Calculated properties

## GeNb3N4 in P-3m1
r²SCAN results
net magnetic moment μ: 0.00 Bohr magnetons per atom

## KMnS2 in Pnma
r²SCAN results
net magnetic moment μ: 0.00 Bohr magnetons per atom

## Zn$_8$Ti$_{12}$N$_9$ in P-1, triclinic
r²SCAN results
net magnetic moment μ: 0.00 Bohr magnetons per atom

## InSe (indium monoselenide) in Pnnm, orthorhombic
r2SCAN+rVV10 results
volume: 26.5 Å^3/atom

## Cu2SeS in I-42d, (100) surface
r²SCAN results
work function Φ: 5.85 eV

## C14 MgCo$_2$ in P6$_3$/mmc, hexagonal, H$_\text{i}$ defect
r²SCAN results
M$_{tot}$(host cell + one H atom) − M$_{tot}$(host cell): -0.15 Bohr magnetons
decrease in total magnetic moment on adding one H atom: 0.15 Bohr magnetons

## Ac$_3$O$_4$ in P-3m1, trigonal
GGA-PBEsol results
volumetric mass density: 8.79 g/cm3
energy relative to the most stable decomposition products: 28 meV/atom
density of states at the Fermi level: 0.13 per eV per atom

## beta-sodium gallate, start: r²SCAN
GW (G0W0 from r2SCAN) results
calculated band-gap energy: 5.79 eV

## ThMg$_{35}$B$_{72}$ in Amm2, orthorhombic
r²SCAN results
volume: 9.8 Å^3/atom

## Mo$_{13}$C$_{10}$ in Pmm2, orthorhombic, spin polarisation off
r²SCAN results
volume: 11.1 Å^3/atom

## Mg$_{12}$Pt$_9$Zn$_4$ in R-3m, rhombohedral
r²SCAN results
formation enthalpy: -0.66 eV atom⁻¹

## LaBN$_2$(01-1) surface in P-1, triclinic
r²SCAN results
surface formation energy: 1.18 J m-2

## CuPt$_3$O$_4$ in Pmmm, orthorhombic
r²SCAN results
volumetric mass density: 11.93 g/cm3
energy relative to the most stable decomposition products: 64 meV/atom
atomisation energy per atom: 4.56 eV atom⁻¹
density of states at the Fermi level: 0.37 per eV per atom

## Ca$_2$WTeO$_8$ in I-4, tetragonal
r²SCAN results
bulk elastic modulus: 86 GPa

## AgZnF$_3$ in Pnma, orthorhombic
HSE06 results
formation enthalpy: -1.94 eV atom⁻¹

## kyawthuite (bismuth antimonate)
a calculation of effective masses (r2SCAN on HSE06's structure, without spin-orbit coupling) results
energy separation to the next band at the valence band maximum: 0.21 eV

## Bi$_8$Se in P-3m1, trigonal
r2SCAN+rVV10 results
formation enthalpy: 0.01 eV atom⁻¹

## Be$_4$Ga$_5$Al$_3$O$_{16}$ in P-1, triclinic
r²SCAN results
bulk elastic modulus: 226 GPa

## Ta3B2C2 in P-6m2
r²SCAN results
bulk elastic modulus: 328 GPa

## Cu$_3$MoAsSe$_3$ in Cm, monoclinic
HSE06 results
calculated direct band gap: 1.40 eV
calculated energy gap including spin-orbit interaction: 1.15 eV

## V$_2$O$_5$ (vanadium(V) oxide) in C2/m, monoclinic
HSE06 results
calculated direct band gap: 3.74 eV
volumetric mass density: 3.12 g/cm3
energy relative to the most stable decomposition products: 5 meV/atom
experimental value: V2O5 (Pmmn): smallest direct gap 2.3 eV (powder, diffuse reflectance), density 3.35 g/cm³ (298 K)

## Mg6CdMnGa8Al8O32 in P1
PBE0 results
formation enthalpy: -2.58 eV atom⁻¹

## KCuSnTe$_2$(100) surface in Pnma, orthorhombic
r²SCAN results
surface formation energy: 0.16 J m-2

## TiGe$_2$O$_6$ in Pbcn, orthorhombic
HSE06 results
volume: 9.4 Å^3/atom

## Ho$_3$Ni$_6$Ge$_2$ in Im-3m, cubic, compare: mixture
GGA-PBEsol results
remark: 4f levels left out
V$_{PBEsol}$: 14.95 Å^3/atom
formation energy calculated with the PBEsol functional: -0.638 eV atom⁻¹

## GdY$_2$Sc$_2$ZrO$_{12}$ in P1, triclinic
r²SCAN results
formation enthalpy: -3.20 eV atom⁻¹

## Ba10CuB5N12 in Imma
r2SCAN+rVV10 results
net magnetic moment μ: 0.00 Bohr magnetons per atom

## HeHf18 in P-6m2, no spin
r²SCAN results
volume: 21.5 Å^3/atom

## Li$_3$Ag$_2$AuGa$_6$O$_{12}$(2-1-12) surface in P-31m, trigonal
r²SCAN results
ionization energy: 5.27 eV

## LaYSiPoO$_4$ in Pbcm, orthorhombic
r²SCAN results
net magnetic moment μ: 0.00 Bohr magnetons per atom

## WAlSi(010) surface in Fdd2, orthorhombic
r²SCAN results
work function Φ: 4.41 eV

## CsRbTe2O2F10 in P1
r²SCAN results
bulk elastic modulus: 14 GPa